| compound | symmetry | case | functional | result | observed |
|---|---|---|---|---|---|
| CuGaSe2 | P4/mmm, tetragonal | - | LDA | density of electronic states g(E) within roughly 0.2 eV on either side of the Fermi level 0.393 states/eV per atom; average Fermi velocity 7.663 10⁵ m/s | - |
| Ge2SSe | P2_1/m, monoclinic | (001) plane strained biaxially by +1.2% | HSE06@PBE | computed bandgap 1.69 eV | unstrained Ge2SSe (alloy, Pnma): band gap 1.28 eV (optical absorption) |
| HgZnSSe | R3m, rhombohedral | (0001) plane strained biaxially by +3% | LDA | E_strain 14.46 meV/atom; direction-averaged in-plane stress σ_ip (positive for tension) 3.254 GPa | - |
| IrCo | R-3m | -2.4% biaxial strain in the (11-20) plane, other dimensions held | PBEsol | computed bandgap 0.00 eV | - |